First-principles data

We ran HSE06 on TiRuIr6 (P4/mmm) and found that its calculated bandgap energy is 0.00 eV.
When IrPdNi2Si2 (P4mm) is calculated with PBEsol (remark: without LO-TO splitting), the top zone-centre optical mode is 445 cm^-1.
When IrSiSe (P2<sub>1</sub>/c, monoclinic) (keeping the IrSiTe lattice) is calculated with r2SCAN+rVV10, the calculated bandgap energy is 0.97 eV.
When La<sub>2</sub>Ga<sub>2</sub>O<sub>2</sub>Se<sub>3</sub>S (Pmc2<sub>1</sub>, orthorhombic) is calculated with HSE06, the calculated bandgap energy is 2.72 eV.
When Sn<sub>4</sub>Ge<sub>7</sub>Si (P3m1, trigonal) (under biaxial strain of -2% in the (0001) plane) is calculated with PBEsol (remark: doubtful), the strain energy is 8.679 meV/atom.
We ran HISS on TiCu<sub>2</sub>Al (Fm-3m, cubic) (remark: without LO-TO splitting) and found that its top zone-centre optical mode is 300 cm^-1.
When W<sub>5</sub>Ag (Cmmm, orthorhombic) is calculated with BEEF-vdW, the formation enthalpy is 0.48 eV per atom.
When HfSn<sub>2</sub>Se<sub>6</sub> (C2/m, monoclinic) is calculated with LDA (remark: doubtful: it includes the strain energy of another functional's geometry), the formation enthalpy is -0.62 eV per atom.
We ran PBEsol on Ag<sub>3</sub>Al (Pm-3m, cubic) (keeping the Ag<sub>3</sub>In lattice) and found that its density of states N(E) averaged over approximately E<sub>F</sub> ± 0.2 eV is 0.317 states/eV per atom, its avg. Fermi velocity v<sub>F</sub> is 11.23 10⁵ m/s, its isotropically averaged Drude plasma energy is 8.097 eV and its directionally averaged resistivity–mean free path product is 9.107 10⁻¹⁶ Ω m².
We ran PET-OMat-S (machine-learned potential) on PdRhIn<sub>2</sub> (P4/mmm, tetragonal) (remark: without LO-TO splitting) and found that its top zone-centre optical mode is 160 cm^-1.
When Ag<sub>2</sub>CdSiSe<sub>2</sub>Te<sub>2</sub> (Fmm2, orthorhombic) is calculated with PET-MAD-S 1.6 (machine-learned potential), the Voigt–Reuss–Hill shear modulus is 14.50 GPa, the Young's modulus (Voigt–Reuss–Hill average) is 39.47 GPa, the Hill-averaged Poisson ratio is 0.361, the polycrystalline longitudinal sound velocity is 3.458 km s⁻¹, the speed of sound (shear waves, polycrystal) is 1.611 km s⁻¹ and the Debye temperature derived from elastic moduli is 176.6 K.
We ran PBEsol+DMFT on TiPtZn (Cmcm, orthorhombic) (keeping the HfPtZn lattice) and found that its largest long-lived d-shell local moment in the paramagnetic state is 0.205 μ_B, its largest instantaneous d-shell moment m<sub>inst</sub> is 1.635 μ_B and its quasiparticle mass renormalization is 1.195.
We ran r2SCAN on BaCu<sub>2</sub>GeSe<sub>4</sub> (I222, orthorhombic) (under biaxial strain of -0.75% in the (001) plane) and found that its V/N is 25.9 Å³/atom.
We ran r2SCAN+D3(BJ) on potassium silicide (P3m1, trigonal) and found that its crystal density is 1.671 g/cm³, its mean nearest-neighbour distance is 2.849 Å, its lattice parameter a is 3.950 Å, its lattice constant c is 9.886 Å and its first-shell ⟨d⟩ at the K site is 3.373 Å.
We ran BEEF-vdW on B4P3Sb (P3m1) (-0.5% uniaxial strain along [1-100]) and found that its strain energy is 0.358 meV/atom and its σ<sub>uniaxial</sub> (tensile > 0) is -1.600 GPa.
We ran CHGNet 0.3.0 (machine-learned potential) on cobalt distannide (I4/mcm, tetragonal) (-3% uniaxial deformation along [110]) and found that its wavenumber of the lowest-lying optical phonon at the Brillouin zone centre (negative if imaginary) is 42.34 cm^-1.
When Y<sub>6</sub>Co<sub>4</sub>NiPd (I4/mmm, tetragonal) is calculated with HSE06, the V/N is 20.5 Å³/atom.
We ran r2SCAN on TiNiPd2 (P4/mmm) and found that its V/N is 13.7 Å³/atom.
We ran HSE12s on RaAuOF (P4/nmm, tetragonal) and found that its calculated bandgap energy is 0.77 eV.
When Ca<sub>2</sub>PbS<sub>3</sub> (P-3m1, trigonal) is calculated with PBEsol, the calculated smallest valence-to-conduction band gap at the same k-point is 1.992 eV.
We ran r2SCAN on Hg<sub>3</sub>Zn<sub>4</sub>S<sub>7</sub> (I-4m2, tetragonal) and found that its CBM effective mass is 0.13 m₀.
We ran r2SCAN on chalcopyrite zinc germanium nitride (under biaxial strain of +0.5% in the (001) plane) and found that its V/N is 11.4 Å³/atom. When unstrained ZnGeN2 (Pna21) is measured, the volume is 11.40 Å³/atom (diffraction).
When H2MgO2 (Cm) is calculated with PBEsol, the maximum zone-centre vibrational frequency of the computational cell is 3670 cm^-1.
We ran PBEsol on MgZn2Sn2Se5 (R3m) and found that its wavenumber of the lowest-lying optical phonon at the Brillouin zone centre (negative if imaginary) is 18.91 cm^-1.